{"formula": "rhombohedral NbTiO3", "sg": "#161", "xc": "r2SCAN+U", "volume per atom [Å3/atom]": 11.2}
{"formula": "rhombohedral RuTiMn2O6", "sg": "#146", "xc": "r2SCAN+U", "magnetic moment [μ_B/atom]": 0.80}
{"formula": "tetragonal Be5Cl6F4", "sg": "#82", "xc": "DFT (r2SCAN)", "enthalpy of formation [eV per atom]": -2.38}
{"formula": "double perovskite Ba2LiIO6", "xc": "DFT (PBE)", "theoretical VBM–CBM gap [eV]": 2.10}
{"formula": "K3Fe2Cl9", "sg": "C2", "xc": "r2SCAN+U", "enthalpy of formation [eV per atom]": -1.58}
{"formula": "monoclinic copper manganite", "sg": "#12", "xc": "DFT (r2SCAN)", "remark": "the magnetic order is undecided", "maximum local magnetic moment [μ_B]": 3.24, "magnetization [T]": 0.00, "Fermi-level spin polarization magnitude [%]": 81}
{"formula": "orthorhombic Ra3AsI3", "sg": "#47", "case": "compare: mixture", "xc": "DFT (PBEsol)", "PBEsol equilibrium volume [Å3/atom]": 48.60, "PBEsol formation enthalpy ΔH_f at 0 K [eV per atom]": -1.480}
{"formula": "B-type Sc2O3", "sg": "C2/m", "xc": "hybrid DFT (HSE06)", "theoretical VBM–CBM gap [eV]": 5.26, "observed": "Sc2O3 (Ia-3): band gap 5.7 eV"}
{"formula": "rhombohedral rubidium niobate", "sg": "#160", "xc": "r2SCANh", "magnetic moment [μ_B/atom]": 0.00}
{"formula": "hexagonal CdBaGe", "sg": "#187", "xc": "DFT (r2SCAN)", "decomposition energy (negative if stable) [meV atom⁻¹]": 24}
{"formula": "GdAu5Cd", "sg": "I-4m2", "xc": "DFT (r2SCAN)", "volume per atom [Å3/atom]": 19.8}
{"formula": "tetragonal Al2SrSe4", "sg": "#97", "xc": "r2SCAN+rVV10", "volume per atom [Å3/atom]": 26.4}
{"formula": "monoclinic MgNaI3", "sg": "#15", "xc": "DFT (r2SCAN)", "volume per atom [Å3/atom]": 39.7}
{"formula": "tetragonal Be2Co2Lu", "sg": "#139", "xc": "DFT (PBE)", "volume per atom [Å3/atom]": 12.6}
{"formula": "monoclinic RuMn3La2Si4", "sg": "#12", "xc": "DFT (r2SCAN)", "D_calc [g/cm^3]": 5.99, "decomposition energy (negative if stable) [meV atom⁻¹]": 15, "energy of cohesion [eV per atom]": 4.95, "density of states at the Fermi level [per eV per atom]": 0.45}
{"formula": "CrB-type nickel monoboride", "xc": "DFT (r2SCAN)", "enthalpy of formation [eV per atom]": -0.24, "observed": "formation enthalpy -46 kJ/mol (quoted from thermochemical reference data)"}
{"formula": "hexagonal LaCsO2", "sg": "#194", "xc": "hybrid DFT (HSE06)", "theoretical VBM–CBM gap [eV]": 4.26}
{"formula": "triclinic CrCsF4", "sg": "#2", "xc": "r2SCAN+U", "enthalpy of formation [eV per atom]": -3.10}
{"formula": "tetragonal MgScSi", "sg": "#129", "xc": "DFT (r2SCAN)", "theoretical VBM–CBM gap [eV]": 0.00}
{"formula": "GeCl4", "sg": "P21/c", "xc": "hybrid DFT (HSE06)", "theoretical VBM–CBM gap [eV]": 5.65}
{"formula": "K2NiP2", "sg": "Cmcm", "xc": "r2SCAN+rVV10", "volume per atom [Å3/atom]": 23.8, "observed": "volume 24.76 Å³/atom (diffraction)"}
{"formula": "hexagonal GaNi6Ge2", "sg": "#189", "xc": "DFT (r2SCAN)", "modulus of elasticity in shear [GPa]": 68.5, "E-modulus [GPa]": 183}
{"formula": "trigonal PtCa3I4", "sg": "#164", "xc": "rev-vdW-DF2", "volume per atom [Å3/atom]": 35.3}
{"formula": "monoclinic Pb2NaIO6", "sg": "#14", "xc": "DFT (r2SCAN)", "enthalpy of formation [eV per atom]": -1.07}
{"formula": "orthorhombic Pb2Pd3S2", "sg": "#63", "xc": "DFT (r2SCAN)", "enthalpy of formation [eV per atom]": -0.48}
{"formula": "manganese metagermanate ilmenite", "xc": "PBE+U", "D_calc [g/cm^3]": 5.33, "observed": "MnGeO3 (orthopyroxene, Pbca): density 4.777 g/cm³ (calculated from lattice constants, X-ray diffraction)"}
{"formula": "cubic RbCsPoF6", "sg": "#216", "xc": "DFT (r2SCAN)", "magnetic moment [μ_B/atom]": 0.00}
{"formula": "orthorhombic FeLiRb2O4", "sg": "#36", "xc": "PBE0", "theoretical VBM–CBM gap [eV]": 3.07}
{"formula": "quaternary Heusler SnRhCoMn", "xc": "DFT (r2SCAN)", "volume per atom [Å3/atom]": 14.4}
{"formula": "L-antimony(III) oxyfluoride", "sg": "#62", "xc": "DFT (r2SCAN)", "electronic part of the relative permittivity (ε_el)": 3.86}
{"formula": "orthorhombic Fe2Na2F7", "sg": "#74", "xc": "r2SCAN+U", "maximum local magnetic moment [μ_B]": 4.07, "magnetization [T]": 0.08, "energy change from FM to the most stable non-FM ordering [meV per magnetic atom]": -35, "observed": "Fe2Na2F7 (weberite): saturation moment per atom 0.0682 μB (4.2 K)"}
{"formula": "orthorhombic Pt3Ti2LiAs3", "sg": "#44", "xc": "DFT (r2SCAN)", "enthalpy of formation [eV per atom]": -0.89}